Crystal, Symmetry, Case, observed, Method, Remark, Result
VF3, R-3c, -, volume 12.95 Å³/atom (diffraction), CHGNet 0.3.0 (machine-learned potential), -, volume 13.7 Å³/atom
trigonal Ge2Sc2S5, "P-3m1, No. 164", "two-dimensional (2D) nanosheet, 1 layer", -, AM05, -, ionization energy 5.95 eV
trigonal ordered In0.5Ga0.5P, "P3m1, No. 156", "(11-20) face, 4.0 Å film", -, DFT-PBE, -, electron affinity 3.73 eV
rhombohedral TiSn3O8, "R-3, No. 148", -, -, PBEsol+U, doubtful: it includes the strain energy of another functional's geometry, energy of mixing from SnO2 and TiO2 in the Pa-3 structure 5.067 meV/atom
wurtzite AlP, "P63mc, No. 186", -, AlP (F-43m): band gap 2.43 eV, DFT-HSE06, -, computed band gap 2.68 eV
orthorhombic PtSi, -, "neutral vacant Pt site (Va(Pt)), under -2% of biaxial strain in the (001) plane, 32-atom cell", -, DFT-PBEsol, -, density of states within about 0.4 eV of the Fermi level 0.248 states/eV per atom
trigonal HfSeTe, "P3m1, No. 156", -, -, r2SCAN+D3(BJ), -, formation energy -1.27 eV/atom
C11b NbSi2, "I4/mmm, No. 139", "(001) face, 16.3 Å film", -, DFT-r2SCAN, -, density of states within about 0.2 eV of the Fermi level 0.301 states/eV per atom
monoclinic SiGe2N4, "P21/m, No. 11", "(010) face, 7.6 Å film", -, optB88-vdW, -, electron affinity 5.04 eV
rhombohedral ZrCl, "R-3m, No. 166", "two-dimensional (2D) nanosheet, 1 layer", -, LDA (VWN), doubtful, density of states within about 0.2 eV of the Fermi level 0.247 states/eV per atom
monoclinic ordered Sn0.5Ge0.5Se, "P21/m, No. 11", "two-dimensional (2D) nanosheet, 4 layers", -, vdW-DF-cx, -, electron affinity 4.09 eV
IrPd2NiGe2, P-4m2, "(001) surface, 6.4 Å film", -, DFT-PBEsol, -, work function 4.74 eV
monoclinic ordered GaSe0.5S0.5, "C2/m, No. 12", "two-dimensional (2D) nanosheet, 1 layer", -, rev-vdW-DF2, -, mean electron effective mass 0.18 m_e
trigonal ordered Si0.5Ge0.25Sn0.25, "P3m1, No. 156", "(11-20) face, 6.2 Å film, hydrogen-capped", -, DFT-PBE, -, distance between the film's outermost nuclei other than H 4.242 Å; shortest distance between two atoms other than H 2.424 Å
monoclinic ordered Hf0.25Ti0.75O2, "P2, No. 3", "neutral vacant Ti site (Va(Ti)) (site 2 of 3), 24-atom cell", -, DFT-HSE06, doubtful, net spin moment of the cell 4 μB; largest spin moment on one atom 0.724 μB
orthorhombic CeNi2GaP, "Fmm2, No. 42", -, -, DFT-PBEsol, -, volume 15.1 Å³/atom